Computed values

Q: What does r2SCAN give for CdZn₄S₄Se(100) (space group #119) (3.9 Å film)?
A: The ionization potential is 6.1 eV.

Q: What does WC give for TiAl₂(001) (space group #141) (18.1 Å film) (remark: doubtful: it includes the strain energy of another functional's geometry)?
A: The surface energy is 1.7 J/m².

Task: estimate the r2SCAN result for In_As⁰ (site 3 of 5) in In₄Ga₄P₃As₅ (space group #156) (48-atom cell, from the pure elements).
Answer: formation energy 2.4 eV

Task: estimate the vdW-DF-cx result for MgRuCoSi(110) (space group #216) (10.3 Å film).
Answer: calculated band gap 0.0 eV

Task: estimate the N12-SX result for BeNaAgSnSe₄ (space group #82).
Answer: calculated band gap 1.1 eV

Task: estimate the LDA result for the (001) surface of YNiIn2 (space group Cmcm) (3.6 Å film).
Answer: density of states within about 0.2 eV of the Fermi level 1.192 states/eV per atom

Task: estimate the HSE06 result for Rb₂Cd₂SSe₂(110) (space group #12) (12.2 Å film).
Answer: electron affinity 2.0 eV

Q: What does BEEF-vdW give for LaRh₃B₂ (space group #191)?
A: The density of states within about 0.4 eV of the Fermi level is 0.461 states/eV per atom.

Task: estimate the rev-vdW-DF2 result for an atomically thin sheet of GeSSe (space group #14) (2 layers).
Answer: electron affinity 4.4 eV

Task: estimate the WC result for the (001) surface of SrGa2Al (space group Pnma) (17.2 Å film) (remark: doubtful: it includes the strain energy of another functional's geometry).
Answer: surface energy 0.9 J/m²

Task: estimate the N12 result for Ca_Ba in barium disilicide (space group #191) (1 in 12).
Answer: substitution energy 0.4 eV

Task: estimate the MACE-MPA-0 (machine-learned potential) result for Nb8CuRh7 (space group Fmmm) (close pair).
Answer: interaction energy of the pair (negative for attraction) -0.062 eV

Q: What does PBEsol give for V_Ga⁰ (site 3 of 5) in Y₃TiGa₁₂ (space group #123) (32-atom cell)?
A: The density of states within about 0.4 eV of the Fermi level is 0.409 states/eV per atom.

Task: estimate the HSE06+D3(BJ) result for S_Br in PtCl₂Br₂ (space group #2) (1 in 14).
Answer: calculated widest gap near the Fermi level 1.531 eV, calculated gap between filled and empty levels 1.531 eV, net spin moment of the cell 1 μB and largest spin moment on one atom 0.616 μB

Task: estimate the HISS result for Lu substituting for Cr (14-fold site) in Cr (space group Pm-3n) (6.25% Lu).
Answer: density of states within about 0.4 eV of the Fermi level 0.459 states/eV per atom

Task: estimate the PBEsol result for Nb substituting for Mo in MoCu (space group P4/mmm) (1 in 16).
Answer: substitution energy -0.3 eV

Q: What does HSE06 give for the (11-20) surface of MgCd2HgTe4 (space group P3m1) (9.2 Å film)?
A: The calculated smallest direct gap is 2.229 eV.

Task: estimate the MACE-MPA-0 (machine-learned potential) result for Sc₂InS (space group #160).
Answer: volume 21 Å³ per atom

Q: What does PBEsol give for LiLuS2 (space group I41/amd)?
A: The hole mass (harmonic mean over directions) is 0.504 m_e, the shear modulus (Hill average) is 43.93 GPa, the Young's modulus (Hill average) is 106.8 GPa, the elastic constant C11 is 176.7 GPa and the elastic constant C12 is 30.77 GPa.

Task: estimate the LDA result for MgSc₂Ru₄Al (space group #123).
Answer: density of states within about 0.4 eV of the Fermi level 0.996 states/eV per atom

Q: What does mBEEF give for Ag_Ca⁰ in CaYAgCu (space group #216) (32-atom cell)?
A: The density of states within about 0.4 eV of the Fermi level is 0.691 states/eV per atom.

Task: estimate the HISS+SOC result for Ba2CaWO6 (space group Fm-3m).
Answer: calculated smallest direct gap 5.067 eV
Experimentally, Ba2CaWO6 (I4/m) has an optical gap of 3.6 eV (at room temperature, from the onset of optical absorption).

Task: estimate the HSE06 result for ScZrRuGa(110) (space group #99) (11.5 Å film).
Answer: calculated band gap 0.0 eV

Q: What does MS0 give for Bi substituting for S in CuAu-ordered CuInS2 (space group P-4m2) (1 in 16) (remark: doubtful: it includes the strain energy of another functional's geometry)?
A: The substitution energy is 2.2 eV.